Simulation summary

ThAu2Ge2 (space group P4/nmm) by r²SCAN+SOC => V/N 20.5 A^3/atom
NiPt (space group Pm3̄m, #221) by AM05 => V/N 12.7 A^3/atom
Ga₃AlAs₄ (space group P4̄m2, #115), +2% biaxial strain in the (001) plane by DFT-PBE => V/N 24.2 A^3/atom
GaAlP₂ (space group P4̄m2, #115), +3% uniaxial strain along [100] by GFN1-xTB (tight binding) => V/N 22.2 A^3/atom
CoNi₂B₃ (space group C2/m, #12) by DFT-PBE => V/N 8.0 A^3/atom
Ge₂Sn₂SeTe₃ (space group P4/mmm, #123) by DFT-PBE => V/N 28.9 A^3/atom
RbAuSe (space group Cmcm, #63) by WC (remark: doubtful: it relaxed to a cell whose proportions differ from the given one's by over 8%) => V/N 30.9 A^3/atom [observed: volume = 31.76 Å³/atom (diffraction)]
α-Li₃N, +1% biaxial strain in the (0001) plane by DFT-PBEsol => V/N 11.0 A^3/atom [observed: unstrained Li3N (P6/mmm): volume = 11.36 Å³/atom (diffraction)]